Q: What does r²SCAN give for BeZn3S2TeSe [Amm2]?
A: The mean electronic relative permittivity is 6.135 and the long-wavelength refractive index (mean over directions) is 2.477.

Task: estimate the r²SCAN result for copper germanium telluride (Cu$_2$GeTe$_3$) [Imm2] (under uniaxial strain of -1.5% in the [001] direction).
Answer: calculated band gap 0.00 eV

Q: What does MACE-MPA-0 (machine-learned potential) give for GaInLuY [P4mm] (remark: doubtful: it relaxed to a cell whose proportions differ from the given one's by over 8%)?
A: The shear modulus (Hill average) is 19.80 GPa, the Young's modulus (Hill average) is 53.57 GPa, the elastic constant C11 is 75.73 GPa, the elastic constant C12 is 50.41 GPa, the elastic constant C13 is 56.12 GPa and the elastic constant C33 is 69.41 GPa.

Task: estimate the vdW-DF3-opt2 result for B$_2$GaP$_2$Sb [P3m1].
Answer: volume 16.7 Å³/atom

Q: What does rMS-RPBEl give for AsBa$_2$SnZn$_2$ [P-6m2] (remark: doubtful: it includes the strain energy of another functional's geometry)?
A: The formation energy is -0.60 eV/atom.

Task: estimate the optB88-vdW result for AlRh$_7$ [Fm-3m].
Answer: density of states within about 0.2 eV of the Fermi level 1.037 states/eV per atom

Task: estimate the DD-RSH-CAM result for BrCa$_4$ClH$_6$ [C2/m].
Answer: calculated smallest direct gap 3.548 eV

Q: What does revPBE0 give for H$_6$PdSr [R-3m]?
A: The calculated smallest direct gap is 4.256 eV.

Q: What does r²SCAN give for Mo$_2$Ta$_5$ [R-3m]?
A: The volume is 17.2 Å³/atom.

Q: What does GW (G0W0@PBEsol) give for gold(I) sulfide (Au$_2$S) [Pn-3m] (external pressure of 2 GPa)?
A: The calculated smallest direct gap is 2.696 eV.

Task: estimate the r²SCAN result for AlGa$_4$InSb$_6$ [P3m1] (under uniaxial strain of -4.5% in the [11-20] direction).
Answer: lowest optical phonon at the zone centre (negative if imaginary) 26.95 cm⁻¹

Q: What does r²SCAN give for Ga$_2$LaSb [P4/mmm]?
A: The formation energy is -0.60 eV/atom.

Task: estimate the r²SCAN result for Mg3HgTe4 [P-43m] (+3% uniaxial strain along [001], other dimensions held).
Answer: energy relative to the unstrained cell 4.630 meV/atom and uniaxial stress, positive in tension 1.428 GPa

Task: estimate the BLYP result for Al$_2$Ga$_2$LaY [P-3m1].
Answer: density of states within about 0.2 eV of the Fermi level 0.651 states/eV per atom

Q: What does GGA-PBEsol give for silicon carbide (SiC) [P3m1] (+3% (11-20) biaxial strain) (remark: without LO-TO splitting)?
A: The highest zone-center phonon is 859 cm-1.
As measured, unstrained SiC (3-layer polytype, F-43m) has a highest zone-centre phonon of 795 cm⁻¹ (Raman).

Task: estimate the r²SCAN result for AgIn5Se8 [P-42m].
Answer: density 5.352 g/cm³, mean distance to the nearest neighbour 2.590 Å, lattice constant a 5.838 Å, lattice constant c 11.96 Å and mean distance from the Se site to its 3 nearest neighbours 2.624 Å
When it is measured, a = 5.793, c = 11.622 Å (diffraction).

Q: What does AM05 give for Cl$_4$F$_2$GeRb$_2$ [C2/m]?
A: The electron effective mass is 0.86 m_e.

Task: estimate the GGA-PBEsol result for AgAuSc [I4mm].
Answer: resistivity at 300 K 9.8 μΩ cm

Task: estimate the r²SCAN result for tin disulfide (SnS$_2$) [Fd-3m].
Answer: lattice constant a 10.44 Å, density 4.274 g/cm³, mean distance to the nearest neighbour 2.578 Å, shortest distance from Sn to its first shell of neighbours 2.578 Å and longest distance from Sn to its first shell of neighbours 2.578 Å
Experiment gives SnS2 (α) a density of 4.5 g/cm³.

Q: What does HSE give for F$_5$GaIn$_2$ [I4mm] (under uniaxial strain of +2% in the [110] direction)?
A: The calculated smallest direct gap is 3.503 eV.

Q: What does TM give for AlAs$_2$Ga$_3$P$_2$ [Fmm2] ([010], [001] shear strain component = +5.4%)?
A: The energy relative to the unstrained cell is 11.30 meV/atom and the shear stress is 3.199 GPa.

Q: What does SevenNet-l3i5 (machine-learned potential) give for Co$_2$GaY$_3$ [P4/mmm]?
A: The volume is 20.2 Å³/atom.

Task: estimate the r2SCAN+D3(BJ) result for ε-indium monoselenide (under uniaxial strain of -1% in the [0001] direction) (remark: without LO-TO splitting).
Answer: highest zone-center phonon 229 cm-1
In experiments on unstrained InSe (P-6m2), the highest zone-centre phonon is 226 cm⁻¹ (Raman scattering).

Task: estimate the HSE result for AlGa$_3$N$_4$ [R3m] (under uniaxial strain of +1.6% in the [11-20] direction).
Answer: mean transverse strain -0.400 %

Task: estimate the r²SCAN result for Al$_6$Nb$_2$Ni$_3$Rh [I4mm] (external pressure of 10 GPa).
Answer: change in volume -5.099 %

Q: What does GGA-PBEsol give for BaHMgP [P6$_3$mc] ((0001) biaxial strain, ε$_∥$ = -3%, ε$_⊥$ = 0)?
A: The lowest optical phonon at the zone centre (negative if imaginary) is 70.49 cm⁻¹, the mean electronic relative permittivity is 7.325 and the long-wavelength refractive index (mean over directions) is 2.706.

Task: estimate the GGA-PBEsol result for Zr3Pt [Pm-3n] (on the lattice of Ti3Pt).
Answer: density of states within about 0.2 eV of the Fermi level 0.913 states/eV per atom

Q: What does GGA-PBEsol give for calcium titanate-type magnesium aluminate (under uniaxial strain of +0.5% in the [001] direction)?
A: The lowest optical phonon at the zone centre (negative if imaginary) is 112.8 cm⁻¹, the mean electronic relative permittivity is 3.333 and the long-wavelength refractive index (mean over directions) is 1.825.
In experiments on unstrained MgAl2O4 (Fd-3m), the electronic permittivity is 3 (square of refractive index) and the refractive index is 1.72 (mean index).

Q: What does SG4 give for AlAs$_2$B$_4$P$_3$ [R3m]?
A: The bulk modulus is 130 GPa.

Task: estimate the GGA-PBEsol result for SeTeZr$_2$ [Imma] (remark: doubtful: it relaxed to a cell whose proportions differ from the given one's by over 8%).
Answer: volume 22.5 Å³/atom

Task: estimate the AM05 result for Rb2Sb2STe2Se [P1].
Answer: formation energy -0.63 eV/atom

Task: estimate the r²SCAN result for Sc3Ge [Pm-3m].
Answer: density 4.216 g/cm³, mean distance to the nearest neighbour 3.069 Å, lattice constant a 4.340 Å and mean distance from the Ge site to its 12 nearest neighbours 3.069 Å